First-principles data

| compound | symmetry | case | functional | remark | result | expt. |
|---|---|---|---|---|---|---|
| GeSi2O6 | C222 | - | PET-OMat-S+D3(BJ) (machine-learned potential) | - | volume 15 Å³/atom | - |
| W2Se3S | - | sheet | PW91 | - | calculated minimum direct energy gap 1.596 eV | - |
| AlB7Sb8 | P-6m2 | - | r2SCAN+rVV10 | doubtful | average DOS within approximately ±0.4 eV of the Fermi level 0.090 states/eV per atom | - |
| NbMn₂ Laves phase | - | - | DFT (PBEsol) | - | volume 13 Å³/atom | - |
| tetragonal barium peroxide | - | - | DFT (r2SCAN) | - | wavenumber of the lowest-lying optical phonon at the Brillouin zone centre (negative if imaginary) 169.1 1/cm | - |
| monoclinic PbTeO₃ (lead tellurite) | P2₁/m, No. 11 | uniaxially strained by +2% along [010] | r2SCAN+rVV10 | - | volume 17 Å³/atom | unstrained PbTeO3 (C2/c): volume 17.79 Å³/atom (diffraction) |
| trigonal Pt₂HgS₃ (platinum mercury sulfide) | P3̄m1, No. 164 | - | DFT (PBEsol) | - | volume 19 Å³/atom | - |
| InTe2 | P-3m1 | +2% biaxial strain in the (001) plane | PET-MAD-S 1.6 (machine-learned potential) | - | average in-plane stress (tensile positive) 1.356 GPa | - |
| trigonal Pd₅Hg intermetallic | P3m1, No. 156 | - | DFT (PBE) | - | volume 16 Å³/atom | - |
| cubic Mn₄N (tetramanganese nitride) | Pm3̄m, No. 221 | - | DFT (r2SCAN) | - | average DOS within approximately ±0.2 eV of the Fermi level 0.849 states/eV per atom; spin polarization around the Fermi energy -65.88 %; maximum site-projected spin moment 3.900 Bohr magnetons | ordered moment 3.8 μB (for Mn, 1a site) |
| B2 AlRu | Pm-3m | - | DFT (PBE) | - | average DOS within approximately ±0.2 eV of the Fermi level 0.782 states/eV per atom; Fermi-surface average of vF 5.630 10⁵ m/s | - |
| trigonal Ga₃P₂Sb | P3m1, No. 156 | - | MACE-MPA-0 (machine-learned potential) | - | volume 24 Å³/atom | - |